Simulation summary

Calculations on TaVSi (space group P4/nmm) with LAK yield a formation energy of -0.62 eV per atom. Calculations on Sn6BiAs (space group R3m) with r2SCAN+rVV10 (remark: doubtful: it includes the strain energy of another functional's geometry) yield a formation energy of 0.08 eV per atom. With PET-OMAD-S (machine-learned potential), we obtain for BeHgGe2P4 (space group I-4) a formation energy of -0.12 eV per atom. With HSE06, we obtain for tetragonal Rb$_{2}$NiCl$_{5}$ (space group No. 107) a formation energy of -1.47 eV per atom. With SevenNet-0 (machine-learned potential), we obtain for monoclinic AuSeO$_{3}$ (space group No. 11) a formation energy of -0.30 eV per atom. Calculations on monoclinic W$_{2}$NbSe$_{6}$ (space group No. 8) with optB88-vdW (remark: doubtful: it includes the strain energy of another functional's geometry) yield a formation energy of -0.66 eV per atom. Calculations on ZrSnO4 (space group Pmm2) with PBEsol yield a formation energy of -2.61 eV per atom. With PBEsol, we obtain for trigonal Ba$_{3}$OS$_{2}$ (space group No. 164) (P$\bar{3}$m1 site ordering, fraction of unlike pairs = 17%) a formation energy of -2.24 eV per atom. Calculations on Pd2MnGa (space group Fm-3m) with MACE-MPA-0 (machine-learned potential) yield a formation energy of -0.49 eV per atom. When Pd2MnGa (Fm-3m) is measured, the formation enthalpy is -218 kJ/mol (L21). With r2SCAN, we obtain for orthorhombic TaMoN$_{2}$ (space group No. 51) a formation energy of -0.77 eV per atom. Calculations on Cd2SeTe (space group P4/nmm) with SCAN (remark: doubtful: it includes the strain energy of another functional's geometry) yield a formation energy of -0.43 eV per atom. Calculations on cubic YReNi$_{4}$ (space group No. 216) with MACE-MPA-0 (machine-learned potential) yield a formation energy of 0.01 eV per atom. With vdW-DF2, we obtain for andalusite (Al$_{2}$SiO$_{5}$) (remark: doubtful: it includes the strain energy of another functional's geometry) a formation energy of -3.22 eV per atom. Measurements on it find a formation enthalpy of -2592 kJ/mol (298 K, NIST-JANAF thermochemical tables). Calculations on orthorhombic La$_{2}$NiSb (space group No. 62) with LDA (remark: doubtful: it includes the strain energy of another functional's geometry) yield a formation energy of -0.78 eV per atom. Calculations on monoclinic Y$_{2}$TiMoCSi$_{2}$ (space group No. 8) with r2SCAN yield a formation energy of -0.73 eV per atom. Calculations on monoclinic Tl2RuCl2Br4 (space group C2/m) with SOGGA yield a formation energy of -0.70 eV per atom. With PBEsol, we obtain for monoclinic MgVF$_{6}$ (space group No. 12) (C2/m site ordering, fraction of unlike pairs = 56%) a formation energy of -3.03 eV per atom. With HSE06, we obtain for tetragonal MgCdY$_{6}$Sn$_{4}$ (space group No. 123) a formation energy of -0.57 eV per atom. Calculations on AgZnNbO4 (space group C2) (C2 order) with MACE-MPA-0 (machine-learned potential) yield a formation energy of -1.75 eV per atom. Calculations on trigonal MgBAsO$_{5}$ (space group No. 152) with MACE-MPA-0 (machine-learned potential) yield a formation energy of -2.06 eV per atom. Calculations on cubic Cr$_{3}$Ni (space group No. 223) with r2SCAN+rVV10 yield a formation energy of 0.29 eV per atom. With PBEsol, we obtain for CoCu3 (space group I4/mmm) a formation energy of 0.18 eV per atom. With MACE-MPA-0 (machine-learned potential), we obtain for tetragonal MnCdAl$_{2}$ (space group No. 139) (remark: not the ground state) a formation energy of 0.06 eV per atom. Calculations on tetragonal Ni$_{4}$IrPdGe$_{2}$ (space group No. 115) with mBEEF (remark: doubtful: it includes the strain energy of another functional's geometry) yield a formation energy of -0.25 eV per atom.